DFT results

## Hf2AsO2 [I4/mmm]
DFT-r2SCAN results
volume: 14.2 Å³ per atom

## SrPd2Al5 [P4mm]
DFT-r2SCAN results
volume: 19.4 Å³ per atom

## NaPb4S5 [I4/m, No. 87]
r2SCAN+rVV10 results
volume: 24.8 Å³ per atom

## NaCl-type protactinium nitride
DFT-r2SCAN results
volume: 15.1 Å³ per atom

## K2BaSnTe4 [I-42m, No. 121]
DFT-r2SCAN results
volume: 38.2 Å³ per atom

## NaCl-type barium polonide
r2SCAN+rVV10 results
volume: 45.7 Å³ per atom

## AuAs2 [Pa-3, No. 205]
DFT-r2SCAN results
volume: 20.4 Å³ per atom

## YNi5Ge3 [Pnma, No. 62]
DFT-r2SCAN results
volume: 13.7 Å³ per atom

## TaW3 [Fm-3m, No. 225]
DFT-r2SCAN results
volume: 16.3 Å³ per atom

## La4Fe3IrSi4 [P-4m2, No. 115]
DFT-r2SCAN results
volume: 20.6 Å³ per atom

## Li2Ta4O11 [R-3c, No. 167]
DFT-HSE06 results
volume: 12.0 Å³ per atom

## NiGeSb [P21/c, No. 14]
r2SCAN+rVV10 results
volume: 17.8 Å³ per atom

## K2CdSnO4 [C2, No. 5]
r2SCAN+rVV10 results
volume: 17.1 Å³ per atom

## K2MnSe2 [Ibam, No. 72]
r2SCAN+rVV10 results
volume: 29.3 Å³ per atom
measured: volume = 30.44 Å³/atom (diffraction)

## LaNi2In2 [P4/nmm, No. 129]
DFT-r2SCAN results
volume: 20.6 Å³ per atom

## Mg4HgS5 [R-3m, No. 166]
r2SCAN+rVV10 results
volume: 18.2 Å³ per atom

## Ag2CdSiTe3S [P1, No. 1]
HSE06+D3 results
volume: 27.6 Å³ per atom

## perovskite NdRhO3
DFT-r2SCAN results
volume: 12.2 Å³ per atom
measured: volume = 12.01 Å³/atom (294 K, diffraction)

## CuPt-ordered InGaP2 [R3m, No. 160]
HSE06+D3 results
volume: 22.2 Å³ per atom

## Er5BS4 [I4/m, No. 87]
DFT-r2SCAN results
volume: 20.1 Å³ per atom

## Na3Cd11 [Immm, No. 71]
r2SCAN+rVV10 results
volume: 24.1 Å³ per atom

## LiPrGe [P4/nmm]
DFT-r2SCAN results
volume: 22.3 Å³ per atom

## AgZn2InS4 [I-4, No. 82]
DFT-r2SCAN results
volume: 21.8 Å³ per atom

## In3Se2 [R-3m, No. 166]
r2SCAN+rVV10 results
volume: 30.1 Å³ per atom